Calculated properties

Cl1 Cr1 O1 (Pmmn) was studied in RPBE (remark: it relaxed far from the starting structure), where its theoretical min. direct gap equals 0.82 eV. Experiment gives it a band gap of 3.2 eV.
Within r2SCAN0, Cu1 La1 O1 Te1 (P4/nmm) is found to have a theoretical min. direct gap of 3.19 eV. Measurements on it find a band gap of 2.4 eV (powder, optical measurement).
Gd1 O4 V1 (I41/amd) was studied in BEEF-vdW, where its enthalpy of formation equals -3.0 eV per atom.
Within vdW-DF-cx, K (Im-3m) is found to have a lattice parameter a of 5.295 Å. Measurements on it find a = 5.321 Å (cI2, 298 K).
hcp Co (P63/mmc) was studied in PBE+D3, where its elastic tensor component C33 equals 450 GPa, its elastic tensor component C44 equals 108 GPa and its elastic tensor component C66 equals 106 GPa. In experiments on it, the C33 is 358 GPa (hcp, single crystal), the C44 is 75.3 GPa and the C66 is 71 GPa (single crystal, ultrasound).
Within HSE06, Ba2ZrS4 (I4/mmm) (on the r2SCAN+rVV10 structure) is found to have a theoretical min. direct gap of 1.52 eV.
Ge1 Li2 O3 (Cmc21) was studied in BLYP, where its elastic tensor component C33 equals 130 GPa, its elastic tensor component C44 equals 50.7 GPa and its elastic tensor component C66 equals 36.5 GPa.
Within BLYP, 3R-ZrCl2 (remark: it relaxed far from the starting structure) is found to have a volume per atom of 38 Å3/atom. Experiment gives it a volume of 21.33 Å³/atom (diffraction).
YAB (YAl3(BO3)4) (R32) was studied in PBE, where its elastic tensor component C33 equals 249 GPa, its elastic tensor component C44 equals 66.5 GPa and its elastic tensor component C66 equals 95.2 GPa. As measured, YAl3(BO3)4 (R32) has a C33 of 270.9 GPa (295 K, ultrasonic pulse-echo) and a C44 of 74.9 GPa (295 K, ultrasonic pulse-echo).
Cd1 Sb1 (Pbca) (structure relaxed with r2SCAN+D4) was studied in r2SCAN, where its high-frequency dielectric constant equals 20.4.
Within PBE+D3, antigorite (Mg48Si34O85(OH)62) (remark: it relaxed far from the starting structure) is found to have a bulk modulus of 66 GPa.
Within LAK, B2 CsCl is found to have a lattice parameter a of 4.133 Å. Experiment gives it a = 4.11 Å (CsCl type).
cubic RuSe2 was studied in HSEsol, where its volume per atom equals 17 Å3/atom. As measured, it has a volume of 17.42 Å³/atom (diffraction).
vacancy-ordered layered perovskite Cs3Bi2Br9 was studied in AM05, where its enthalpy of formation equals -1.2 eV per atom.
Within OFR2, Br4 Ti1 (Pa-3) is found to have an enthalpy of formation of -1.2 eV per atom. As measured, it has a formation enthalpy of -616.7 kJ/mol (298 K).
C-type Lu2O3 was studied in r2SCAN+D3, where its volume per atom equals 14 Å3/atom. In experiments on it, the volume is 14.04 Å³/atom (diffraction).
CsCl-type ScAu was studied in BLYP, where its enthalpy of formation equals -0.9 eV per atom. Measurements on it find a formation enthalpy of -152 kJ/mol.
calcite CaCO3 (R-3c) was studied in r2SCAN (remark: of the electrons alone, at long wavelengths), where its refractive index n equals 1.62 and its Δn equals 0.171. In experiments on it, the refractive index is 1.6 (calcite, approximate) and the size of the birefringence is 0.172 (chalk pigment).
Ag1 Bi1 P2 S6 (P-1) (geometry from r2SCAN plus rVV10 nonlocal correlation) was studied in an optimally tuned hybrid with spin-orbit coupling, where its theoretical min. direct gap equals 2.02 eV. In experiments on Ag1 Bi1 P2 S6 (P-1), the band gap is 1.7 eV (powder, 295 K, diffuse reflectance).
2H-SnS2 (P-3m1) was studied in PBE, where its static ε_r equals 12. When it is measured, the static permittivity is 17.8 (in the basal plane, infrared reflectivity).
Within PBE0, cubic perovskite KNbO3 is found to have an elastic tensor component C33 of 438 GPa, an elastic tensor component C44 of 106 GPa and an elastic tensor component C66 of 106 GPa. In experiments on it, the C44 is 90 GPa (cubic, high-temperature cubic phase).
Within rev-vdW-DF2, alpha-GeTe is found to have a lattice parameter a of 4.211 Å and a unit cell dimension c of 10.776 Å. Measurements on it find a = 4.17, c = 10.71 Å (rhombohedral).
Within r2SCAN+rVV10, Cr1 Ge2 Li1 O6 (P21/c) is found to have an enthalpy of formation of -2.1 eV per atom.
Within MS2, zinc-blende CdSe (F-43m) is found to have a volume per atom of 29 Å3/atom. Measurements on CdSe (P63mc) find a volume of 28.05 Å³/atom (diffraction).
alpha-NiS (P63/mmc) was studied in B3LYP, where its lattice parameter a equals 3.540 Å and its unit cell dimension c equals 5.615 Å. As measured, it has a = 9.616 Å (hexagonal).
Within an optimally tuned hybrid with spin-orbit coupling, monazite-type SrSeO4 (geometry: r2SCAN) is found to have a theoretical min. direct gap of 7.64 eV.
Within BLYP, Cs1 H1 O1 (Cmc21) is found to have a theoretical min. direct gap of 2.52 eV.
Mn5Si3-type Zr5Si3 was studied in HSE06, where its volume per atom equals 19 Å3/atom. Experiment gives it a volume of 18.71 Å³/atom (diffraction).
rock-salt CaTe (Fm-3m) was studied in vdW-DF2, where its bulk modulus equals 35 GPa. Experiment gives CaTe (Fm-3m) a bulk modulus of 41.8 GPa (high-pressure X-ray diffraction).
Within RPA, AlB2-type MnB2 (geometry: r2SCAN) (remark: from α-Mn) is found to have an enthalpy of formation of -0.3 eV per atom. In experiments on it, the formation enthalpy is -94.2 kJ/mol (298 K).
Within r2SCAN+D3, Zr2SnC MAX phase (P63/mmc) is found to have a lattice parameter a of 3.358 Å and a unit cell dimension c of 14.603 Å. In the lab, it shows a = 3.358, c = 14.57 Å (211 MAX phase).
Ge2 Os1 (C2/m) was studied in vdW-DF2, where its lattice parameter a equals 9.369 Å, its b-axis lattice constant equals 3.276 Å, its unit cell dimension c equals 8.005 Å and its lattice parameter β equals 119.31 °.